Bi2Te3 (P-3m1), -1% biaxial strain in the (0001) plane | PET-OMAD-S+D3(BJ) (machine-learned potential) | energy relative to the unstrained cell: 1.274 meV/atom | mean in-plane stress, positive in tension: -0.612 GPa
GaBi₅ (C2/c), P = 6 GPa | HSE06+D3(BJ) | density of states within about 0.4 eV of the Fermi level: 0.436 states/eV per atom
PbSiGe₂ (Pmm2), -1.5% equibiaxial strain in (001) | PET-OMat-S (machine-learned potential) | energy relative to the unstrained cell: 2.823 meV/atom | mean in-plane stress, positive in tension: -1.138 GPa
Ga₅N₃As₂ (R3m) | r²SCAN | density: 5.784 g/cm³ | mean distance to the nearest neighbour: 2.071 Å | lattice constant a: 3.505 Å | lattice constant c: 43.77 Å | mean distance from the Ga site to its first shell of neighbours: 2.127 Å
Zr₈NiRuGa₂ (P422) | r²SCAN | bulk modulus: 115 GPa
PtZrSnSe₆ (P3̄1c) | r²SCAN+rVV10 | density: 6.478 g/cm³ | mean distance to the nearest neighbour: 2.576 Å | lattice constant a: 6.493 Å | lattice constant c: 12.34 Å
Sc₂TaMn (Imm2) | PET-OMat-S (machine-learned potential) | lowest optical phonon at the zone centre (negative if imaginary): 110.0 cm⁻¹
NiZrGeAs (P4/nmm), P = 2 GPa | r²SCAN | volume: 16 Å³/atom
Hg₂PbSiAs₄ (I4̄2m) | r²SCAN | computed band gap: 0.0 eV
Ag₁₅P₄S₁₆Cl₃ (I4̄3d) | r²SCANh | computed smallest direct gap: 2.498 eV
Mo₂SSeTe₂ (P3m1) | rVV10 | formation energy: -0.4 eV/atom
Pr₂Fe₂O₃Se₂ (I4/mmm) | PBEsol | lattice constant a: 3.938 Å | lattice constant c: 17.91 Å | density: 7.170 g/cm³ | mean distance to the nearest neighbour: 2.267 Å | shortest distance from Pr to its first shell of neighbours: 2.305 Å | longest distance from Pr to its first shell of neighbours: 2.305 Å; vs measured: a = 4.047 Å (powder X-ray diffraction)
Zn₈S₅Se₂Te (P3m1), +1.5% equibiaxial strain in (0001) | PBE0 | onset of strong absorption (10 per μm): 4.425 eV | reflectance at 589 nm: 17.11 % | refractive index at 589 nm: 2.411 | extinction coefficient at 589 nm: 0.012 | refractive index at 193 nm: 3.037 | extinction coefficient at 193 nm: 1.308
CuAu-ordered Ga₂PAs, under biaxial strain of +2% in the (001) plane, other dimensions fixed | LDA | energy relative to the unstrained cell: 9.279 meV/atom | mean in-plane stress, positive in tension: 3.363 GPa
CaLaMn4As4 (P4/mmm) | r²SCAN | formation energy: -0.8 eV/atom
GaAlPAs (P3m1), +3% biaxial strain in the (0001) plane, other dimensions held | GW (G0W0 from PBE) | computed smallest direct gap: 1.293 eV
Ta3MoN2 (P3m1) | PBEsol | lowest optical phonon at the zone centre (negative if imaginary): 58.69 cm⁻¹
Bi₂TeO₆ (Cmce), -3% equibiaxial strain in (100) | r²SCAN50 | computed smallest direct gap: 5.913 eV
Li₂PbPH (Cmcm) | SevenNet-0 (machine-learned potential) (remark: doubtful: it relaxed to a cell whose proportions differ from the given one's by over 8%) | formation energy: -0.2 eV/atom
Ag₇Pt (C2/m) | EAM (force field) | shear modulus (Hill average): 35.26 GPa | Young's modulus (Hill average): 95.71 GPa | Poisson's ratio (Hill average): 0.357 | longitudinal speed of sound in a polycrystal: 3.643 km/s | transverse speed of sound in a polycrystal: 1.718 km/s | elastic Debye temperature: 226.1 K
Sn₈Ge₃Si₅ (Pm) | PET-OMAD-S (machine-learned potential) | lowest optical phonon at the zone centre (negative if imaginary): 27.81 cm⁻¹
CdSbO₂F (P2₁/m), uniaxially strained by -1% along [010] | SevenNet-l3i5+D3(BJ) (machine-learned potential) | volume: 16 Å³/atom
YCo₂As₂ (I4/mmm) | PBEsol | lattice constant a: 3.937 Å | lattice constant c: 9.876 Å | density: 7.737 g/cm³ | mean distance to the nearest neighbour: 2.450 Å
Pb₂CdSnS₄ (R3̄m) | GW (G0W0 from r²SCAN) | computed smallest direct gap: 0.772 eV